Simulation summary

formula & space group & case & functional & remark & calculated E$_{gap}$ [eV] & lab value \\
\hline
SnGeSi$_2$O$_8$ & #44 & - & HSE06@PBE & - & 4.47 & - \\
K$_3$NaS$_2$O$_8$ & #164 & under 2.5 GPa & PBE0@PBE & - & 8.62 & - \\
SnPtSe$_4$ & #164 & -0.5% equibiaxial strain in (0001) & DFT (LDA) & - & 0.00 & - \\
CaHgSnSe$_3$ & #174 & - & hybrid DFT (HSE06) & - & 0.85 & - \\
PbGeCl4 & R-3m & - & GW (G₀W₀@PBE) & - & 4.20 & - \\
germania & #119 & - & RPBE & - & 3.53 & GeO2 (rutile, P42/mnm): band gap 4.68 eV (10 K, optical absorption) \\
C40 TaSi2 & P6222 & - & r2SCAN+SOC & - & 0.00 & band gap 0 eV (a metal, no gap) \\
ZrTiO4 & I-4m2 & +1.6% biaxial strain in the (001) plane, other dimensions held & hybrid DFT (HSE06) & - & 3.50 & unstrained ZrTiO4 (alloy, Pbcn): band gap 3.65 eV (diffuse reflectance at room temperature) \\
Ba2BiTaO6 & C2/m & - & hybrid DFT (HSE06) & - & 3.46 & Ba2BiTaO6 (R-3): band gap 3.2 eV (film, 40 nm, optical absorption) \\
GaAl2N3 & P-3m1 & +2.4% biaxial strain in the (10-10) plane & GW (G₀W₀@PBEsol) & - & 3.65 & GaAl2N3 (alloy, P63mc): band gap 4.87 eV (film, optical transmittance and reflectance) \\
BiPTa$_2$O$_4$Te$_4$ & #8 & - & PBE0@PBE & doubtful: the step to a band edge, which was taken from another method's bands, may not hold here & 1.38 & - \\
Pd$_3$Fe & #139 & - & DFT (PBEsol) & - & 0.00 & Pd3Fe (Pm-3m): band gap 0 eV (a metal, no gap) \\
Sr$_3$CuFe$_2$O$_6$ & #123 & - & r2SCAN+rVV10 & - & 0.00 & - \\
ScAlN$_2$ & #123 & under 9 GPa & GLLB-SC & - & 2.22 & - \\
rhombohedral potassium niobium oxide & #160 & - & GW (G₀W₀@PBE) & - & 3.68 & - \\
Ga2Al2As3Bi & Pm & - & PBE+D3(BJ) & - & 0.00 & - \\
In$_2$SbAs & #115 & - & LDA (VWN) & - & 0.00 & InAs0.50Sb0.50 (alloy, zinc blende, F-43m): band gap 0.11 eV (film, 5 K, magneto-infrared transmission) \\
germanium monoselenide & - & sheet, in-plane strain: -1.5%, biaxial & DFT (PBE) & - & 0.63 & - \\
low-cristobalite aluminium phosphate & - & - & DFT (PBE) & - & 5.47 & AlPO4 (phase not stated): optical gap 8.1 eV \\
MgCdZnO$_3$ & #8 & shear strain of +3% between the [010] and [001] directions & PBEsol+U & - & 1.11 & - \\
ZnSn$_3$O$_4$ & #107 & uniaxial [001] strain of +2%, laterally clamped & PBE+D3(BJ) & - & 1.30 & - \\
HfVN$_2$F$_2$ & #6 & shear strain of +2.25% between the [100] and [010] directions & DFT (PBEsol) & - & 0.00 & - \\
SnMgO2 & - & sheet, on the lattice of SnCdO2 & DFT (PBE) & - & 2.22 & - \\
hafnium oxysulfide & #198 & - & hybrid DFT (HSE06) & - & 3.99 & - \\